MoY$_{6}$Sb$_{2}$ (P-62m, No. 189), non-spin-polarized by DFT (r2SCAN) → ΔE$_{f}$ -0.6 eV/atom
HfY$_{2}$O$_{4}$F$_{2}$ (P-3m1, No. 164) by r2SCAN+rVV10 → bulk modulus B$_{0}$ 174 GPa
Sc5Se6S2 (P4332), (210) surface by r2SCAN+rVV10 → specific surface energy 0.7 J/m^2
Mg15BeS16 (I-43m) by r2SCANh → calculated band gap 4.8 eV
cadmium telluride (CdTe) (Pm-3n, No. 223) by hybrid DFT (HSE06) → calculated E$_{g}$^dir 1.53 eV, calculated E$_{g}$ (with SOC) 1.35 eV; vs lab value: CdTe (F-43m): band gap = 1.5 eV (bulk); CdTe (cubic, F-43m): band gap = 1.45 eV
Mo$_{2}$Zr$_{3}$N$_{6}$ (P-6m2, No. 187) by DFT (r2SCAN) → V/N 11 Å3/atom
Hf$_{2}$Y$_{3}$Ge$_{3}$ (P6$_{3}$/mcm, No. 193) by DFT (r2SCAN) → ΔE$_{f}$ -0.8 eV/atom
SrLi$_{2}$O$_{2}$ (P-3m1, No. 164) by hybrid DFT (HSE06) → calculated band gap 5.8 eV
aluminium tantalate (AlTaO$_{4}$) (I4$_{1}$md, No. 109) by hybrid DFT (HSE06) → calculated E$_{g}$^dir 4.35 eV, calculated density 7.32 g/cm³, E$_{hull}$ (compound itself excluded from the hull) 52 meV per atom; vs lab value: AlTaO4 (alumotantite, Pbcn): density = 7.47 g/cm³
RbGaO2 (Pbca), N on O's site by r2SCAN, against HSE06's band edges → donor ionization energy ΔE$_{D}$ from the conduction band edge 3.63 eV, depth of the deepest CTL from the closest band edge 1.92 eV, acceptor ionization energy 2.96 eV, classical energy barrier to non-radiative capture at the defect 1.23 eV
VSbO4 (C2/c) by hybrid DFT (HSE06) → calculated band gap 2.9 eV
Cd2I3 (P-3m1) by r2SCAN+rVV10 → bulk modulus B$_{0}$ 18 GPa
IrPt3Si2 (Pmmm), (102) surface by DFT (r2SCAN) → workfunction 5.1 eV
K$_{2}$HfO$_{4}$ (C2/c, No. 15) by DFT (r2SCAN) → G-modulus 12 GPa, modulus of elasticity 34 GPa
RhCoTlO$_{4}$ (Pnma, No. 62) by DFT (r2SCAN) → calculated density 8.15 g/cm³, E$_{hull}$ (compound itself excluded from the hull) 128 meV per atom, E$_{coh}$ 4.29 eV/atom, D(E$_{F}$) 0.23 per eV per atom
TiPb$_{2}$O$_{4}$ (P4$_{2}$/mbc, No. 135) by vdW-DF3-opt2 → V/N 16 Å3/atom
Ca$_{4}$Be$_{3}$SeO$_{4}$F$_{12}$ (P-4, No. 81) by r2SCAN+rVV10 → magnetic moment 0.0 μB/atom
RbSi$_{3}$BP$_{4}$(001) surface (P2$_{1}$/m, No. 11) by band alignment in G0W0 (on r2SCAN's bands) → G₀W₀ ionisation potential (IP) 2.48 eV, electron affinity χ of the lowest-energy surface from G_0W_0 -0.19 eV
ZnMgO$_{2}$ (Pna2$_{1}$, No. 33) by DFT (r2SCAN) → m*$_{DOS}$,e 0.31 m0, DOS effective mass m$_{d}$* for holes 5.15 m0, minimum CB to CB+1 separation ΔE$_{min}$ around the CBM 3.88 eV, electron effective mass in the lightest direction 0.32 m0, m*$_{e}$ along the heaviest axis 0.32 m0, abs(E$_{c}$↑ − E$_{c}$↓) 0.00 eV
CoYSi (P4/nmm, No. 129), elements: metals by DFT (r2SCAN) → minimum swap energy ΔE$_{swap}$ over pairs of unlike atoms 2.81 eV
thallium gallium telluride (TlGaTe$_{2}$) (I4/mcm, No. 140) by r2SCAN+rVV10 → calculated band gap 0.7 eV; vs lab value: band gap = 0.84 eV (thermal gap from electrical transport)
CuNbWO6 (R3) by r2SCAN+U → bulk modulus B$_{0}$ 127 GPa
HfZrMnFeSi2 (Pmc21) by DFT (r2SCAN) → bulk modulus B$_{0}$ 141 GPa
ZrTi5N5 (Cm) by DFT (r2SCAN) → bulk modulus B$_{0}$ 236 GPa